First-principles data

Within rVV10, rhombohedral ZrTeHCl (space group R3m, no. 160) is found to have a minimum optical phonon frequency ω_min at the Γ point (imaginary modes negative) of 127.3 cm-1.

Within AM05, C15 NbCr2 (biaxially strained by +1.5% in the (001) plane) is found to have a minimum optical phonon frequency ω_min at the Γ point (imaginary modes negative) of 187.3 cm-1.

Within DFT (PBEsol), hexagonal Si3N (space group P6_322, no. 182) is found to have a minimum optical phonon frequency ω_min at the Γ point (imaginary modes negative) of -427.6 cm-1.

zinc-blende GaAs (space group F-43m, no. 216) (ε_[111] = +1.2%, uniaxial) was studied in DFT (PBEsol), where its minimum optical phonon frequency ω_min at the Γ point (imaginary modes negative) equals 258.6 cm-1.

Within rev-vdW-DF2, MoPt2 (space group I4/mmm) is found to have a minimum optical phonon frequency ω_min at the Γ point (imaginary modes negative) of 92.26 cm-1.

Within MACE-MPA-0 (machine-learned potential), Co5Al4Ge (space group P4/mmm) (+0.5% uniaxial strain along [001]) is found to have a minimum optical phonon frequency ω_min at the Γ point (imaginary modes negative) of 92.40 cm-1.

Within DFT (PBEsol), tetragonal HfNi6Sb (space group P4/mmm, no. 123) is found to have a minimum optical phonon frequency ω_min at the Γ point (imaginary modes negative) of 114.3 cm-1, a basal-plane ρe-ph at 300 K of 24.49 micro-ohm cm, a phonon-induced electrical resistivity in the c direction at 300 K of 48.50 micro-ohm cm, a dimensionless electron–phonon coupling λel-ph of 0.170 and an electron MFP at 300 K of 8.944 nm.

orthorhombic MnCoPtNi (space group Pmmm, no. 47) (biaxially strained by -1.5% in the (001) plane) was studied in MACE-MPA-0 (machine-learned potential), where its minimum optical phonon frequency ω_min at the Γ point (imaginary modes negative) equals 145.0 cm-1.

Experimentally, unstrained KMgF3 (Pm-3m) has a thermal conductivity of 10 W/(m K) (295 K). perovskite KMgF3 (space group Pm-3m, no. 221) (strained +2.25% in shear between [001] and [110]) was studied in DFT (PBEsol), where its minimum optical phonon frequency ω_min at the Γ point (imaginary modes negative) equals 139.2 cm-1, its average lattice thermal conductivity at 300 K equals 6.050 W/(m K) and its directionally averaged lattice thermal conductivity at 300 K without isotope scattering equals 6.099 W/(m K).

Within HSE06 hybrid DFT, NiAs-type AuSn (ε_[1-100] = +1%, uniaxial) is found to have a minimum optical phonon frequency ω_min at the Γ point (imaginary modes negative) of 51.68 cm-1.

orthorhombic Mo2WAl9 (space group Fmmm, no. 69) was studied in PET-OMAD-S (machine-learned potential), where its minimum optical phonon frequency ω_min at the Γ point (imaginary modes negative) equals 30.63 cm-1.

Within DFT (PBEsol), Al4AsSb3 (space group Amm2) is found to have a minimum optical phonon frequency ω_min at the Γ point (imaginary modes negative) of 46.07 cm-1, an average lattice thermal conductivity at 300 K of 28.55 W/(m K) and a directionally averaged lattice thermal conductivity at 300 K without isotope scattering of 29.00 W/(m K).

Within DFT (PBEsol), orthorhombic TaAlRu3 (space group Cmcm, no. 63) is found to have a minimum optical phonon frequency ω_min at the Γ point (imaginary modes negative) of 77.51 cm-1.

Within PET-OMAD-S (machine-learned potential), rhombohedral Ca2SbI (space group R-3m, no. 166) is found to have a minimum optical phonon frequency ω_min at the Γ point (imaginary modes negative) of 48.90 cm-1.

cubic Mg3GeO (space group Pm-3m, no. 221) was studied in SOGGA, where its minimum optical phonon frequency ω_min at the Γ point (imaginary modes negative) equals 163.8 cm-1.

Within DFT (PBEsol), tetragonal MgSc3Pd2 (space group P4/mmm, no. 123) is found to have a minimum optical phonon frequency ω_min at the Γ point (imaginary modes negative) of 81.91 cm-1.

Within DFT (PBEsol), tetragonal BaAu2Sn2 (space group I4/mmm, no. 139) is found to have a minimum optical phonon frequency ω_min at the Γ point (imaginary modes negative) of 44.21 cm-1.

CsTaOBrCl3 (space group P1) was studied in r2SCAN+D3(BJ), where its minimum optical phonon frequency ω_min at the Γ point (imaginary modes negative) equals 37.27 cm-1.

tetragonal NiCo2Cd3 (space group P4/mmm, no. 123) was studied in PET-OMat-S (machine-learned potential), where its minimum optical phonon frequency ω_min at the Γ point (imaginary modes negative) equals 94.01 cm-1.

monoclinic VPt2Ni2 (space group C2/m, no. 12) was studied in HSE06 hybrid DFT, where its minimum optical phonon frequency ω_min at the Γ point (imaginary modes negative) equals 123.0 cm-1.

tetragonal Nb4Mn (space group I4/m, no. 87) (biaxially strained by +1% in the (001) plane) was studied in r2SCAN meta-GGA, where its minimum optical phonon frequency ω_min at the Γ point (imaginary modes negative) equals 151.1 cm-1.

rhombohedral TaTi5C3 (space group R3, no. 146) was studied in DFT (PBEsol), where its minimum optical phonon frequency ω_min at the Γ point (imaginary modes negative) equals 170.7 cm-1.

tetragonal ordered Hf0.5Zr0.5TiAs (space group I4mm, no. 107) (at 10 GPa) was studied in DFT (PBEsol), where its minimum optical phonon frequency ω_min at the Γ point (imaginary modes negative) equals 114.0 cm-1.

tetragonal Ga2AlPAs2 (space group I-4m2, no. 119) (biaxially strained by -0.8% in the (001) plane) was studied in DFT (PBEsol), where its minimum optical phonon frequency ω_min at the Γ point (imaginary modes negative) equals 75.53 cm-1, its average lattice thermal conductivity at 300 K equals 36.21 W/(m K), its lattice contribution to the thermal conductivity normal to the c axis at 300 K equals 39.74 W/(m K) and its directionally averaged lattice thermal conductivity at 300 K without isotope scattering equals 37.02 W/(m K).

Within HSE06 hybrid DFT, tetragonal ordered NaBa0.5Sr0.5As (space group P-4m2, no. 115) is found to have a minimum optical phonon frequency ω_min at the Γ point (imaginary modes negative) of 60.60 cm-1.

Within DFT (PBEsol), tetragonal Mg2HgO3 (space group P4_2/mmc, no. 131) is found to have a minimum optical phonon frequency ω_min at the Γ point (imaginary modes negative) of -46.54 cm-1.

Y2CuO2 (space group I4/mmm) was studied in HSE06 hybrid DFT, where its minimum optical phonon frequency ω_min at the Γ point (imaginary modes negative) equals 68.51 cm-1.

Within r2SCAN meta-GGA, monoclinic MgSnP2O8 (space group C2/m, no. 12) (biaxially strained by -1.5% in the (100) plane) is found to have a minimum optical phonon frequency ω_min at the Γ point (imaginary modes negative) of 163.1 cm-1, a ⟨ε∞⟩ of 2.894 and a direction-averaged n(0) of 1.701.

Within r2SCAN+D3(BJ), rhombohedral Sn3SSe5 (space group R3, no. 146) is found to have a minimum optical phonon frequency ω_min at the Γ point (imaginary modes negative) of 64.17 cm-1.

Within PET-OMat-S (machine-learned potential), rhombohedral LuSc3GaN5 (space group R3m, no. 160) is found to have a minimum optical phonon frequency ω_min at the Γ point (imaginary modes negative) of 74.17 cm-1, an average lattice thermal conductivity at 300 K of 5.505 W/(m K), a lattice contribution to the thermal conductivity normal to the c axis at 300 K of 6.764 W/(m K), a lattice contribution to the c-axis thermal conductivity at 300 K of 2.987 W/(m K) and a directionally averaged lattice thermal conductivity at 300 K without isotope scattering of 5.516 W/(m K).

AgInSn2 (space group P4/mmm) (+6.75% shear strain between [100] and [001]) was studied in DFT (PBEsol), where its minimum optical phonon frequency ω_min at the Γ point (imaginary modes negative) equals 34.89 cm-1.

rhombohedral SbRuF6 (space group R-3, no. 148) was studied in PET-OMat-S (machine-learned potential), where its minimum optical phonon frequency ω_min at the Γ point (imaginary modes negative) equals 87.51 cm-1.